r²SCAN predicts that Ga5N2P2As (space group C2221, no. 20) has a volume of 17 Å³ per atom. r2SCAN+D3(BJ) gives C8H18N2Te4 (space group C2/m, no. 12) (P = 2 GPa) a volume of 11 Å³ per atom. MACE-MPA-0 (machine-learned potential) predicts that Nb2Ni7 (space group C2/m) has a volume of 12 Å³ per atom. SCAN+rVV10 gives Al3HgIr4 (space group P4/mmm, no. 123) a volume of 14 Å³ per atom. rVV10 predicts that SbS (space group P-3m1, no. 164) (biaxially strained by +0.5% in the (0001) plane) has a volume of 27 Å³ per atom. MACE-MPA-0 (machine-learned potential) predicts that PbYbLi (space group P-6m2, no. 187) has a volume of 26 Å³ per atom. As measured, PbYbLi (P-6m2) has a volume of 25.42 Å³/atom (293 K, diffraction). GGA-PBEsol predicts that RhSnTe (space group P21/c) (+1.5% biaxial strain in the (010) plane) has a volume of 22 Å³ per atom. GGA-PBEsol predicts that Rh2YP2 (space group P4/nmm, no. 129) has a volume of 16 Å³ per atom.